r2SCAN+rVV10 gives cubic Co₂MnSi(110) on cubic lithium bromide (100) a d_min (film–substrate) of 3.03 angstrom and a potential step due to the interface dipole of 0.826 eV. HSE06+SOC gives Zn0.375Cd0.625Se/MgS0.9375Se0.0625 on InP(001) a conduction band offset E_c(second layer) − E_c(first layer) of 1.25 eV, a valence band offset E_v(first layer) − E_v(second layer) of 1.24 eV, a computed energy gap of the first layer of 1.62 eV and a computed energy gap of the second layer of 4.12 eV. HSE06 with r2SCAN's spin-orbit shift predicts that a bilayer with MoTeS on top of molybdenum disulfide has a computed energy gap of the bottom layer of 2.07 eV and a computed energy gap of the top layer of 1.49 eV. r2SCAN+rVV10 with HSE06 band edges predicts that the tetragonal zirconia(100)/monoclinic hafnium triselenide (001) heterojunction, coincidence cell 2 has a valence band offset E_v(film) − E_v(substrate) of -0.728 eV and a conduction band offset E_c(film) − E_c(substrate) of 4.14 eV. r2SCAN+rVV10 predicts that cubic ScPt₃(100) on cubic sodium chloride (100), coincidence cell 2 has a d_min (film–substrate) of 2.91 angstrom and a potential step due to the interface dipole of 1.18 eV. DFT (r2SCAN) gives the (11-1) surface of Ta2N3F (space group P-1) a specific surface energy of 1.0 J/m^2. DFT (r2SCAN) gives Co2FeAl (space group Fm-3m) a ΔH_f of -0.4 eV atom⁻¹. Experiment gives Co2FeAl (alloy, Pm-3m) a formation enthalpy of -90 kJ/mol (298 K, high-temperature direct synthesis calorimetry). r2SCAN+rVV10 predicts that cubic gold(111) on cubic calcium fluoride (111) has a d_min (film–substrate) of 2.81 angstrom and a potential step due to the interface dipole of 0.528 eV.